DFT results

Task: estimate the MACE-MPA-0 (machine-learned potential) result for ZrSi2 (zirconium disilicide) [P6/mmm, no. 191].
Answer: V/N 16.9 Å3/atom
In the lab, ZrSi2 (Cmcm) shows a volume of 16.79 Å³/atom (diffraction).

Q: What does GGA-PBEsol give for Ir2 Pt1 Zr1 [P4/mmm, no. 123]?
A: The V/N is 15.4 Å3/atom.

Q: What does PET-OMat-S (machine-learned potential) give for Hf1 Ni2 Ti1 W2 [Imm2, no. 44]?
A: The V/N is 15.6 Å3/atom.

Task: estimate the vdW-DF3-opt1 result for Ca2InGaN2 [P4mm] (at 6 GPa).
Answer: V/N 15.7 Å3/atom